With PBEsol, we obtain for YCoNi₃Sn (space group #10) a volume of 14.7 Å³ per atom. Calculations on AgHg₂GaS₄ (space group #121) (under biaxial strain of +2% in the (001) plane) with PBEsol yield a volume of 23.3 Å³ per atom. With r²SCAN+SOC, we obtain for VTa4 (space group R-3m) a volume of 17.1 Å³ per atom. With PET-OMAD-S (machine-learned potential), we obtain for GaAl₅Sb₅As (space group #8) a volume of 27.9 Å³ per atom. Calculations on Pt₂Te (space group #194) (uniaxially strained by +4.5% along [11̄00]) with CHGNet 0.3.0 (machine-learned potential) yield a volume of 20.0 Å³ per atom. Calculations on Pb3SnS2Se2 (space group Cmmm) (at 6 GPa) with PET-MAD-S 1.6 (machine-learned potential) yield a volume of 25.2 Å³ per atom. With OFR2, we obtain for LaPtBiO₆ (space group #149) a volume of 14.5 Å³ per atom. With HSE06, we obtain for HfPdAl₂ (space group #123) a volume of 16.6 Å³ per atom. Calculations on Sc3AlN4 (space group I4/mmm) with r2SCAN yield a volume of 10.7 Å³ per atom. With PET-MAD-S 1.6 (machine-learned potential), we obtain for CdGaSn₂ (space group #123) a volume of 23.7 Å³ per atom. Calculations on NaAgMgSnS₄ (space group #82) with PBEsol yield a volume of 24.4 Å³ per atom. Calculations on MnFePt₄Ni₄ (space group #10) with r²SCAN+rVV10 (remark: not the ground state) yield a volume of 13.1 Å³ per atom. With MS0, we obtain for Pd₂InHf (space group #65) a volume of 17.7 Å³ per atom. Calculations on BaLaCuSe3 (space group Cmcm) with r2SCAN yield a volume of 28.1 Å³ per atom. Calculations on Zr2AuAl3 (space group R-3m) with r²SCAN+SOC yield a volume of 17.6 Å³ per atom. With PBEsol, we obtain for TaNbNi (space group #129) a volume of 15.2 Å³ per atom. With GAM, we obtain for LaLuY₂O₆ (space group #6) a volume of 14.7 Å³ per atom. With r2SCAN, we obtain for HfNi₂Si₂ (space group #69) a volume of 13.3 Å³ per atom. With revTPSS, we obtain for Zr₄GaC₂S (space group #187) a volume of 16.1 Å³ per atom. With LDA, we obtain for NiCu₄ (space group #87) a volume of 10.6 Å³ per atom. With rev-vdW-DF2, we obtain for SiTe (space group #36) a volume of 28.3 Å³ per atom. Calculations on GaAlN₂ (space group #31) (under biaxial strain of -4.5% in the (001) plane) with r2SCAN yield a volume of 10.2 Å³ per atom. With MACE-MPA-0 (machine-learned potential), we obtain for YbMn2Sb2 (space group P-3m1) a volume of 25.3 Å³ per atom. Experimentally, it has a volume of 26.35 Å³/atom (diffraction). With SevenNet-l3i5+D3(BJ) (machine-learned potential), we obtain for YScIn₂N₄ (space group #99) (under biaxial strain of -1% in the (001) plane) a volume of 12.8 Å³ per atom.